With r2SCAN, we obtain for zinc-blende cadmium selenide (uniaxial strain ε = +1.5% along [111]) a volume per atom of 29 Å^3/atom. When unstrained CdSe (P63mc) is measured, the volume is 28.05 Å³/atom (diffraction).
Calculations on HfTi2Sn in Pmmm, no. 47 with r2SCAN yield a volume per atom of 19 Å^3/atom.
Calculations on PbPtO4 in Cmmm, no. 65 with PBEsol yield a volume per atom of 13 Å^3/atom.
With r2SCAN, we obtain for TlIn4I4Br in Immm a volume per atom of 41 Å^3/atom.